First-principles data

Calculations on rhombohedral Au$_8$OF$_6$ (space group R-3, rhombohedral) with PBEsol yield a bulk modulus of 99 GPa. Calculations on cubic MgCd$_3$S$_4$ (space group P-43m, cubic) with PBEsol yield a bulk modulus of 60 GPa. With SevenNet-l3i5 (machine-learned potential), we obtain for tetragonal LaTi$_2$Si$_2$N (space group I4/mmm, tetragonal) a bulk modulus of 124 GPa. With PET-MAD-S 1.6 (machine-learned potential), we obtain for Ti3IrAgIn3 (space group P-6) a bulk modulus of 117 GPa. With PBEsol, we obtain for rhombohedral CdHg$_2$Zn$_2$Te$_5$ (space group R3m, rhombohedral) a bulk modulus of 44 GPa. With CAM-B3LYP, we obtain for tetragonal YGe$_2$NbO$_8$ (space group I-4, tetragonal) a bulk modulus of 219 GPa. Calculations on rhombohedral HfSH$_2$ (space group R3m, rhombohedral) with PET-OMAD-S (machine-learned potential) yield a bulk modulus of 133 GPa. Calculations on PtTe5 (space group P2/m) with HSE06 yield a bulk modulus of 38 GPa. With PBEsol, we obtain for orthorhombic Sc$_2$Ni$_2$Pb (space group Immm, orthorhombic) a bulk modulus of 107 GPa. With r²SCAN, we obtain for tetragonal HfTiO$_4$ (hafnium titanate) (space group I4$_1$/amd, tetragonal) a bulk modulus of 215 GPa. When HfTiO4 (columbite-type (alpha-PbO2), disordered cations, Pbcn) is measured, the bulk modulus is 147 GPa (ceramic, 300 K, high-pressure x-ray diffraction). With PBEsol, we obtain for trigonal Ta$_4$NbMoC$_3$ (space group P3m1, trigonal) a bulk modulus of 267 GPa. With SevenNet-l3i5 (machine-learned potential), we obtain for orthorhombic TaTi$_2$MoCo$_2$ (space group Fmm2, orthorhombic) a bulk modulus of 201 GPa.